DFT results

Crystal; Symmetry; Case; Functional; Remark; Result; experimental value
monoclinic GaSbSe; No. 8; under 4 GPa pressure; GLLB-SC; -; electron band mass 0.51 m_e; -
orthorhombic Sr2Ta2O7 (strontium pyrotantalate); No. 63; -; PBEsol; -; computed band gap 2.9 eV; band gap = 4.5 eV
orthorhombic Mn3NP; No. 63; -; r²SCAN; doubtful; bulk modulus B0 118 GPa; -
SrMg5Bi4; P-3m1; -; vdW-DF-cx; -; computed band gap 0.2 eV; -
Ru2BiO6; P-31m; +3% biaxial strain in the (0001) plane; r²SCAN; -; strain component in the direction normal to (0001) -4.582 %; -
CuZnHgBTe4; I-4; -; HSE06; -; mean atomic volume 26 Å³ per atom; -
half-Heusler DyAuPb; -; -; PBEsol; -; mean atomic volume 26 Å³ per atom; volume = 25.38 Å³/atom (diffraction)
AlSiGe2C3N; Pm; -; HSE06; -; ⟨dNN⟩ (Al site, 4-fold coordination) 1.963 angstrom; -